Simulation summary

Crystal	Symmetry	Case	Functional	Remark	Result	measured
LuSmO3	#62	-	PBE	4f moments left out	magnetic moment 0.00 Bohr magnetons per atom	-
ZnAu2Lu	#225	-	r2SCAN	-	bulk modulus 111 GPa	-
CsAgFeTe2	I-4m2	-	r2SCAN+rVV10	-	maximum on-site magnetic moment 3.35 μB; spontaneous magnetization 0.00 T; energy by which FM order is favored over the best competing order -32 meV per magnetic atom	-
GaNi6Ge	#187	double counting: fixed, kelvin: 600	PBEsol+DMFT at 600 K with a fixed double counting, paramagnetic	-	DMFT bandgap E_g in the PM phase 0.0 eV; effective mass enhancement from dynamical mean-field theory 1.6; coefficient of the T-linear electronic heat capacity per formula unit in DMFT 19.5 mJ/(mol K²); largest persistent on-site moment along one axis in the paramagnetic DMFT solution 0.1 μB; largest instantaneous local magnetic moment along one axis from DMFT 1.00 μB	-
potassium hexafluoroniobate	#163	-	r2SCAN	-	ΔH_f -3.39 eV atom⁻¹	-
molybdenum disulphide	#157	-	PBE	-	volume per atom 20.8 Å3/atom	MoS2 (R3m): volume = 17.73 Å³/atom (diffraction)
ScYF6	#225	-	PBE0	-	magnetic moment 0.00 Bohr magnetons per atom	-
Ag3CsSe2	#164	-	HSE06	-	volume per atom 36.1 Å3/atom	Ag3CsSe2 (C2/m): volume = 26.02 Å³/atom (diffraction)